Computed values

Formula, Symmetry, System, Method, Remark, Result, experiment
HfMoGe4, C2/m, -, r²SCAN, -, lowest zone-center optical phonon frequency (negative if imaginary) 126.8 1/cm, -
chalcopyrite MgGeP2, -, -, PBEsol+D3(BJ), -, cell volume per atom 21.5 A^3/atom, -
Re5S6Se4, Cm, -, r2SCAN+D3(BJ), -, formation energy per atom -0.39 eV atom⁻¹, -
SrYZn2Ga2, P-3m1, -, DFT-LDA, -, formation energy per atom -0.54 eV atom⁻¹, -
Cd2Pb2SSe2Te, Amm2, -, PET-OMat-S (machine-learned potential), -, cell volume per atom 35.6 A^3/atom, -
CsScS2, R-3m, -, DD-PBE0, -, theoretical bandgap energy 2.89 eV, -
Sc2CS, R3m, "biaxially strained by +2% in the (0001) plane, cell otherwise fixed", vdW-DF, -, strain energy 10.79 meV/atom; direction-averaged in-plane stress σip (positive for tension) 5.420 GPa, -
B2 VRu, Pm-3m, +3% uniaxial strain along [111], optB88-vdW, -, cell volume per atom 13.8 A^3/atom, unstrained VRu (Pm-3m): volume 13.37 Å³/atom (diffraction)
Y5Ta2O12, C2/m, -, HSE, "doubtful: a missing or small moment may come from starting with too little spin, or none", theoretical bandgap energy 0.00 eV, -
Pb3Zn2S5, R-3m, -, r²SCAN, -, electron effective mass m* 0.25 mₑ, -
Ga5P4As, I-4m2, -, GFN1-xTB (tight binding), -, second-order elastic constant C44 46.65 GPa; νH 0.266; Vickers hardness HV from an empirical formula 5.581 GPa; longitudinal sound velocity vl (polycrystalline) 5.388 km s⁻¹; transverse wave speed cT in a polycrystalline solid 3.043 km s⁻¹; elastic-constant Debye temperature TD 355.5 K, -
La2RhGa, P4/mmm, -, PET-OMat-S (machine-learned potential), -, formation energy per atom -0.58 eV atom⁻¹, -
HfSi2GeO8, Immm, -, DSH, -, theoretical lowest direct band-gap energy E_dir 5.889 eV, -
Ba2AuCu, R3m, "ε_[1-100] = -2.4%, uniaxial", GGA-PBEsol, without LO-TO splitting, highest phonon wavenumber at q = 0 (without LO–TO splitting) 157 1/cm, -
RbNaS, P4/nmm, "ε_[001] = -0.5%, uniaxial", PBEsol+D3(BJ), -, strain energy 0.087 meV/atom; axial stress under uniaxial loading (tensile positive) -0.146 GPa, -
CoPdAg2In, P3m1, -, AM05, -, net spin moment 0.37 μB per atom, -